First-principles data

formula & space group & method & volume [Å³/atom] & experimental value \\
\hline
NaAgS5 & P2/c & r2SCAN meta-GGA & 24 & - \\
cobalt blue (CoAl$_{2}$O$_{4}$) & - & HSE06 hybrid DFT & 9 & - \\
CoIn$_{2}$ & Fm$\bar{3}$m & r2SCAN meta-GGA & 20 & CoIn2 (Fddd): volume = 18.46 Å³/atom (diffraction) \\
olivine FePO4 & Pnma & r2SCAN+U & 11 & volume = 11.32 Å³/atom (diffraction) \\
Ba$_{3}$Sc$_{2}$S$_{6}$ & I4/mmm & r2SCAN meta-GGA & 28 & - \\
SrAg$_{2}$GeS$_{4}$ & Ama2 & r2SCAN meta-GGA & 22 & - \\
LiCuO & I4/mmm & r2SCANh & 11 & volume = 11.50 Å³/atom (diffraction) \\
AlSiTe & R-3m & r2SCAN+rVV10 & 27 & - \\
MgCdZn$_{2}$Te$_{4}$ & I$\bar{4}$2m & r2SCAN+rVV10 & 31 & - \\
Hf$_{3}$BN$_{2}$ & Immm & r2SCAN meta-GGA & 12 & - \\
Cd$_{2}$Zn$_{2}$Te$_{3}$Se & C2 & r2SCAN+rVV10 & 30 & - \\
Mn$_{2}$Ti$_{3}$O$_{8}$ & R$\bar{3}$m & HSE06 hybrid DFT & 12 & - \\